| Compound | Space group | Case | expt. | Functional | Remark | Result |
|---|---|---|---|---|---|---|
| Co6TaV | P-6m2 | at 8 GPa | - | AM05 | - | electronic DOS in a window of about ±0.2 eV centered on the Fermi energy 0.911 states/eV per atom |
| ilmenite-type O3SiZn | - | - | O3SiZn (C2/c): volume = 11.05 Å³/atom (diffraction) | rigid-ion Morse (force field) | - | volume 9 A^3/atom |
| ZB AsIn | - | -1.6% biaxial strain in the (001) plane | - | PBEsol | - | lowest optical-branch frequency at the BZ center (negative for an imaginary mode) 219.4 cm^-1 |
| AuHgPb8 | C222 | - | - | vdW-DF-cx | - | calculated VBM–CBM gap 0.0 eV |
| Ge3Si | R3m | -1% biaxial strain in the (10-10) plane | - | HSE06 | - | calculated lowest direct bandgap 0.864 eV |
| Cr2FeTe4 | Fd-3m | - | - | MACE-MPA-0 (machine-learned potential) | without LO-TO splitting | highest-frequency Γ mode without LO–TO splitting 241 cm^-1 |
| rock-salt SnTe | Fm-3m | - | shear modulus = 20.8 GPa (isotropic average of measured elastic constants), Young's modulus = 51.2 GPa (ultrasonic pulse echo), C11 = 112.5 GPa (298 K), C12 = 7.5 GPa (298 K), C44 = 11.72 GPa (298 K), Poisson's ratio = 0.267 (isotropic average of measured elastic constants) | WC | - | shear modulus (VRH average) 31.67 GPa; Hill-averaged Young's modulus 78.02 GPa; elastic stiffness constant C11 138.8 GPa; elastic stiffness constant C12 3.26 GPa; elastic stiffness constant C44 17.96 GPa; polycrystalline Poisson's ratio ν (Hill average) 0.232 |
| LuO7ScSi2 | C2 | - | - | SevenNet-l3i5 (machine-learned potential) | - | ΔH_f -3.2 eV/atom |
| Cs2CdS2O6 | R-3m | at 6 GPa | - | LDA | - | volume 15 A^3/atom |
| Ni2GeSi | Pmc21 | -1.5% uniaxial strain along [010] | - | PBE | - | electronic DOS in a window of about ±0.2 eV centered on the Fermi energy 0.286 states/eV per atom; strain energy 1.058 meV/atom; tension-positive uniaxial stress -1.834 GPa |
| AgBi2S3Br | P21/m | +2.4% uniaxial strain along [100], other dimensions held | - | PBEsol | - | average distance from each atom to its closest neighbor 2.715 Å; shortest bond length from Bi to its first coordination sphere 2.594 Å; longest Bi–neighbour distance in the first coordination sphere 3.333 Å |
| S6Sn3Te2Zr | Cm | +3.6% biaxial strain in the (001) plane | - | PET-OMAD-S (machine-learned potential) | - | strain energy 11.09 meV/atom; average in-plane normal stress (+ tensile, − compressive) 1.791 GPa |
| NbO4Y | P2/c | started as Pc | - | LAK | doubtful: it includes the strain energy of another functional's geometry | ΔH_f -3.5 eV/atom |
| LaO3Sc | P3m1 | at 2 GPa | - | r2SCAN | - | m_e* 1.04 mₑ |
| rock-salt NZr | - | - | - | PBE+D2 | without LO-TO splitting | highest-frequency Γ mode without LO–TO splitting 475 cm^-1 |
| C4Sn3Zr | P-43m | +0.5% uniaxial strain along [001] | - | HSE06@PBE | - | calculated VBM–CBM gap 2.7 eV |